AlGaV2O8 in Cm (on the lattice of AlGaNb2O8) was studied in TASK, where its computed smallest direct gap equals 2.702 eV. Pb4GaTaO8 in Cmmm (at a pressure of 4 GPa) was studied in HSE06, where its computed smallest direct gap equals 2.629 eV and its hole mass (harmonic mean over directions) equals 0.482 m_e. Li3NpS4 in Fmmm was studied in PBEsol, where its formation energy equals -1.25 eV per atom. TiNi3Si2 in C2/m was studied in PET-OMat-S (machine-learned potential), where its shear modulus (Hill average) equals 66.21 GPa, its Young's modulus (Hill average) equals 176.1 GPa, its Poisson's ratio (Hill average) equals 0.330, its longitudinal speed of sound in a polycrystal equals 6.494 km/s, its transverse speed of sound in a polycrystal equals 3.273 km/s and its elastic Debye temperature equals 470.3 K. CdZn5Te6 in P3m1 was studied in HSE12s, where its computed smallest direct gap equals 1.978 eV. HfWSi2C4 in P3m1 (P3m1 atomic arrangement with 20% mixed pairs) was studied in WC, where its density of states within about 0.4 eV of the Fermi level equals 0.361 states/eV per atom. CuAgHgSnTe4 in I-4 was studied in r2SCAN, where its formation energy equals -0.19 eV per atom. BiAs7S12 in Pm (+0.8% biaxial strain in the (010) plane) was studied in r2SCAN+D3(BJ), where its lattice constant a equals 11.09 Å, its lattice constant b equals 3.577 Å, its lattice constant c equals 11.44 Å, its density equals 4.092 g/cm³, its mean distance to the nearest neighbour equals 2.314 Å and its shortest distance from As to its first shell of neighbours equals 2.249 Å. IrC4N2H4Br2 in Cmmm was studied in r2SCAN+rVV10 (remark: doubtful), where its volume equals 12.2 Å³ per atom. In experiments on LaBi2O4I (P4/mmm), the volume is 19.32 Å³/atom (diffraction). LaBi2O4I in P4/mmm was studied in r2SCAN, where its volume equals 19.7 Å³ per atom. La3Mg5ScGa6 in F222 was studied in r2SCAN (remark: doubtful: it includes the strain energy of another functional's geometry), where its formation energy equals -0.53 eV per atom. Within r2SCAN+D4+SOC, Ag8Al3Ga3 in Pm (Pm atomic arrangement with 58% mixed pairs) is found to have a density of states within about 0.4 eV of the Fermi level of 0.273 states/eV per atom.